Calculated properties

Calculations on F3Mg3N (space group No. 221) with DFT-PBE yield a cell volume per atom of 11.1 Å³/atom. As measured, F3Mg3N (Pm-3m) has a volume of 10.71 Å³/atom (diffraction).
With optB86b-vdW, we obtain for BClO3Si (space group No. 146) a mass density of 1.96 g cm⁻³ and an energy relative to competing phases of 45 meV atom⁻¹.
With r²SCAN+U+rVV10, we obtain for Cs2FeCl4 (space group Imma) a net magnetization of 0.00 μ_B/atom.
Calculations on chalcopyrite-type GeP2Zn with DFT (r2SCAN) yield a mass density of 4.17 g cm⁻³, an energy relative to competing phases of -42 meV atom⁻¹ and a cohesive energy of the solid of 3.32 eV per atom. As measured, it has a density of 4.17 g/cm³ (chalcopyrite).
With hybrid DFT (HSE06), we obtain for AgBiSe2 (space group No. 62) a calculated Eg (direct) of 1.64 eV.
With DFT-PBE, we obtain for AgYS2 (space group I41md) a mass density of 4.87 g cm⁻³, an energy relative to competing phases of 29 meV atom⁻¹ and a cohesive energy of the solid of 4.54 eV per atom.
Calculations on AgO8Re2 (space group No. 2) with DFT (r2SCAN) yield a mass density of 5.21 g cm⁻³ and a cohesive energy of the solid of 5.11 eV per atom.
With r²SCAN+rVV10, we obtain for Ba3Br2Fe2O5 (space group No. 199) a mass density of 5.02 g cm⁻³, an energy relative to competing phases of -22 meV atom⁻¹ and a cohesive energy of the solid of 5.27 eV per atom.
With r²SCAN+rVV10, we obtain for Cl6HgZn2 (space group No. 21) a cell volume per atom of 25.4 Å³/atom.
With DFT (r2SCAN), we obtain for Ag2BaSe4Zr (space group No. 3) a formation energy per atom of -1.19 eV per atom.
Calculations on low-temperature clinopyroxene LiO6Si2V with r²SCAN+U yield a cell volume per atom of 10.3 Å³/atom. In the lab, LiO6Si2V (P21/c) shows a volume of 10.24 Å³/atom (113 K, diffraction).
With optB88-vdW, we obtain for HNbSe2 (space group No. 194) a calculated Eg (direct) of 1.91 eV.